Calculated properties

PBE predicts that Ni9PtFe2 (space group P-3m1) has a cell parameter a of 5.073 Å, a c of 6.195 Å, a density of 10.04 g/cm³, an avg. NN distance rNN of 2.494 Å and a separation of the closest pair of atoms of 2.473 Å. PBE gives CSi3 (space group R3m) (remark: doubtful: it includes the strain energy of another functional's geometry) a ΔHf of 0.30 eV/atom. HSE03 predicts that 2H-InAs has a calculated band-gap energy of 0.33 eV. Measurements on InAs (wurtzite, P63mc) find a band gap of 0.44 eV (nanostructure, 300 K, polarized photocurrent spectroscopy). r2SCAN gives Al2GaIn2Sb5 (space group Cm) a cell parameter a of 7.727 Å, a unit-cell parameter b of 22.38 Å and a c of 4.464 Å. PBE predicts that a neutral vacant Zr site (next to 5 S and 1 Se) in Sn2Zr2S7Se (space group Cm) (24-atom cell, from the pure elements) has a formation energy E_f of 5.53 eV. r2SCAN gives a neutral H interstitial defect in Si2CGe (space group P3m1) (32-atom cell) a greatest distance moved by any host atom of 0.511 Å. PBEsol predicts that In2Al2PSb3 (space group Pmm2) has a ΔHf of -0.13 eV/atom. optB88-vdW gives the (100) surface of Mg2Cd2HgTeSe4 (space group C2) (4.8 Å film) (remark: doubtful: it includes the strain energy of another functional's geometry) a specific surface energy of 0.69 J m-2. PBE predicts that the (11-20) surface of AlGaN2 (space group P3m1) (9.4 Å film) has a CBM depth below vacuum of 3.41 eV. PBE+D3(BJ) gives a two-dimensional structure of TiSSe (space group P3m1) (2 layers) a cleavage energy of 0.56 J m-2. LDA predicts that SnNiCuAg (space group Pmn21) has a DOS within ~0.2 eV of EF of 0.449 states/eV per atom. LDA predicts that the AlScN2(11-20) surface (space group P3m1) (6.7 Å film) has a VBM depth below vacuum of 4.65 eV.